According to DFT-PBE, Zr$_{3}$Mo$_{3}$C$_{2}$N$_{4}$ [P3m1, #156] has an electronic density of states near the Fermi level (within about 0.4 eV) of 0.462 states/eV per atom.
At the AM05 level, LuFe$_{6}$Ge$_{3}$Si$_{3}$ [P$\bar{6}$m2, #187] (treated as non-magnetic) (remark: doubtful: it includes the strain energy of another functional's geometry) shows a ΔE relative to the FM-initialized calculation of 111.0 meV per Fe atom.
According to SevenNet-l3i5 (machine-learned potential), NbMoAl$_{4}$ [F222, #22] has an average volume per atom of 16 Å3/atom.
According to SevenNet-l3i5 (machine-learned potential), Al$_{2}$PbSnO$_{6}$ [P4/mmm, #123] has a softest optical mode frequency at q = 0 (negative if unstable) of -232.0 cm^-1.
At the DFT-PBEsol level, diamond (C) (under uniaxial strain of -1.5% in the [110] direction) shows a softest optical mode frequency at q = 0 (negative if unstable) of 1305 cm^-1, a mean electronic dielectric constant ε$_{∞}$ of 5.858 and a directionally averaged long-wavelength refractive index of 2.420. Experiment gives unstrained C (diamond, Fd-3m) an electronic permittivity of 5.7 and a refractive index of 2.42 (visible light).
At the SCAN level, TaMo$_{2}$W$_{4}$Al [P4/mmm, #123] shows an electronic density of states near the Fermi level (within about 0.2 eV) of 0.735 states/eV per atom.
At the PBE+D3(BJ) level, InGaS2 [P-6m2] shows an electron effective mass m* of 0.16 mₑ.
According to DFT-PBE, Co5Ge2Si3 [P4/mmm] (-0.5% biaxial strain in the (001) plane) has a (001) out-of-plane strain of 0.606 %.
According to DFT-r2SCAN, ordered Si$_{2.5}$Ge$_{1.5}$C [I$\bar{4}$m2, #119] (+3% biaxial strain in (001), no Poisson relaxation) has an electronic density of states near the Fermi level (within about 0.2 eV) of 0.068 states/eV per atom.
At the GFN1-xTB (tight binding) level, zinc-blende Si$_{0.5}$Ge$_{0.5}$ shows a total-energy difference E − E_Cm of 19.01 meV/atom.
According to DFT-PBEsol, InGaAl4N6 [Cm] has an average volume per atom of 11 Å3/atom.
At the DFT-PBEsol level, YNi4B [P6/mmm] (-1.5% uniaxial strain along [11-20]) shows an electronic density of states near the Fermi level (within about 0.4 eV) of 0.552 states/eV per atom, a strain energy per atom of 2.011 meV/atom and a uniaxial stress (tension positive) of -3.465 GPa.
According to PET-OMat-S (machine-learned potential), PtZn$_{3}$SiS$_{2}$ [R$\bar{3}$m, #166] has a K$_{0}$ of 53 GPa.
According to DFT-PBEsol, w-BN [P6$_{3}$mc, #186] (remark: without LO-TO splitting) has a highest Γ-point phonon frequency of 1119 cm^-1. In experiments on BN (hexagonal, AA' stacking, P63/mmc), the highest zone-centre phonon is 1367 cm⁻¹ (infrared spectroscopy).
According to DFT-PBEsol, wurtzite InP (under uniaxial strain of +3% in the [0001] direction) has an electron effective mass m* of 0.04 mₑ. As measured, InP (P63mc) has an electron mass of 0.078 m_e (nanostructure, along c, magneto-photoluminescence up to 29 T).
According to DFT (LDA), RbCaBr$_{2}$I [Pmma, #51] (under uniaxial strain of -2.4% in the [001] direction) has a calculated E$_{g}$^dir of 3.263 eV.